Calculated properties

Within r2SCAN+U+rVV10, MnCaTlBr$_6$ (P$\bar{3}$, No. 147) is found to have a V/N of 31.6 Å^3/atom.
Within r2SCAN, Ti$_7$SiN$_8$ (Fm$\bar{3}$m, No. 225) is found to have a V/N of 9.3 Å^3/atom.
Within r2SCAN, PtPdMgSc (P4mm, No. 99) is found to have a V/N of 16.8 Å^3/atom.
Within r2SCAN+rVV10, La$_3$AsS$_2$ (Immm, No. 71) is found to have a V/N of 26.6 Å^3/atom.
Ag$_4$RbBr$_7$ (Immm, No. 71) was studied in r2SCAN+rVV10, where its V/N equals 27.3 Å^3/atom.
Within r2SCAN+rVV10, CrPuO6 (C2) is found to have a V/N of 13.6 Å^3/atom.
Ca$_2$Ba$_{13}$ (P$\bar{1}$, No. 2) was studied in r2SCAN, where its V/N equals 63.1 Å^3/atom.
Within r2SCAN+rVV10, AuSr$_4$Sb$_2$ (R$\bar{3}$m, No. 166) is found to have a V/N of 34.2 Å^3/atom.
Within r2SCAN, α-CaB$_2$H$_8$ (Fddd, No. 70) is found to have a V/N of 9.5 Å^3/atom.
Within r2SCAN, Ag$_5$Sr$_6$ (Immm, No. 71) is found to have a V/N of 32.4 Å^3/atom.
Within r2SCAN, CoAsP (P2$_1$/c, No. 14) is found to have a V/N of 14.1 Å^3/atom.
C$_{10}$H$_9$NO$_5$S (P$\bar{1}$, No. 2) was studied in r2SCAN+rVV10, where its V/N equals 10.0 Å^3/atom.
Within r2SCAN+U, RaV2F6 (P-31m) is found to have a V/N of 16.9 Å^3/atom.
Within r2SCAN, Sn$_2$Mg$_3$Sr (C2/m, No. 12) is found to have a V/N of 27.5 Å^3/atom.
Within r2SCAN+rVV10, C$_8$H$_8$Cl$_2$N$_4$Zn (Ccce, No. 68) is found to have a V/N of 11.6 Å^3/atom. In experiments on C8H8Cl2N4Zn (Ccce), the volume is 11.93 Å³/atom (200 K, diffraction).
Al$_2$GaPdRh$_2$Hf$_3$ (Amm2, No. 38) was studied in r2SCAN, where its V/N equals 16.8 Å^3/atom.
Within r2SCAN, Li$_8$Sb$_2$Te (Immm, No. 71) is found to have a V/N of 19.2 Å^3/atom.
Within r2SCAN+rVV10, vacancy-ordered double perovskite TiRb$_2$I$_6$ is found to have a V/N of 39.8 Å^3/atom.
Sc3Pd4Sn4 (Immm) was studied in r2SCAN, where its V/N equals 20.1 Å^3/atom.
InNiY (Pnma, No. 62) was studied in r2SCAN, where its V/N equals 20.1 Å^3/atom.
YBa$_5$ (P4/mmm, No. 123) was studied in r2SCAN, where its V/N equals 59.6 Å^3/atom.
H$_9$Si$_3$N (P$\bar{1}$, No. 2) was studied in r2SCAN+rVV10, where its V/N equals 11.4 Å^3/atom. In experiments on it, the volume is 12.51 Å³/atom (diffraction).
Within r2SCAN+U+rVV10, FrFeI3 (C2/c) is found to have a V/N of 39.3 Å^3/atom.
Within r2SCAN+rVV10, In(SeO3)Cl (Pbca) is found to have a V/N of 16.7 Å^3/atom.
Ba5As2OSe (Cmc21) was studied in r2SCAN+rVV10, where its V/N equals 33.4 Å^3/atom.
Cs2Cu2GeBr6 (C2/m) was studied in r2SCAN+rVV10, where its V/N equals 31.5 Å^3/atom.
Within r2SCAN+rVV10, Ag$_2$Ba$_3$Sb$_4$ (C2/m, No. 12) is found to have a V/N of 32.9 Å^3/atom.
Within r2SCAN+rVV10, PuRb$_2$Br$_4$Cl$_2$ (C2/m, No. 12) is found to have a V/N of 32.9 Å^3/atom.
Within r2SCAN, Ac$_3$PrCs$_4$O$_8$ (R$\bar{3}$m, No. 166) is found to have a V/N of 22.4 Å^3/atom.
Within r2SCAN, GaMg$_2$Si (Amm2, No. 38) is found to have a V/N of 19.2 Å^3/atom.
Within r2SCAN+rVV10, AuPd$_2$Te$_6$ (P$\bar{3}$1m, No. 162) is found to have a V/N of 24.9 Å^3/atom.
Within r2SCAN+rVV10, Ba2AgO2Cl (R-3m) is found to have a V/N of 25.6 Å^3/atom.